First-principles data

Task: estimate the r²SCAN result for the (102) surface of Sr2AgScO4 [P4/mmm].
Answer: surface energy γ 0.85 J m⁻²

Q: What does a hybrid's calculation of manganese's light (HSE06 ΔSCF on r²SCAN+U's structure, scaled to measurement) give for tetragonal Cl10Cs4Mg3 [#139]?
A: The E_em(Mn²⁺) is 2.22 eV.

Task: estimate the HSE06 result for tetragonal Li2SnTe4Zn [#121].
Answer: calculated bandgap energy 1.34 eV

Q: What does the study of doping limits (r²SCAN+rVV10, against HSE06's band edges) give for half-Heusler PdSnZr?
A: The n-type doping limit below the CBM is -0.82 eV and the p-type dopability limit above the valence band edge is -0.55 eV.

Task: estimate the r²SCAN result for orthorhombic Cu5Pd5Sm2 [#65].
Answer: atomic volume 16.4 A^3/atom

Task: estimate the r²SCAN result for rhombohedral AsSc3Te2 [#166].
Answer: shear modulus of elasticity 46 GPa and elastic modulus (E) 115 GPa

Q: What does r²SCAN+rVV10 give for Y5Ir2Te2 [Cmce]?
A: The bulk modulus is 74 GPa.

Q: What does r²SCAN give for triclinic Bi8CuO28Si7 [#1]?
A: The atomic volume is 13.6 A^3/atom.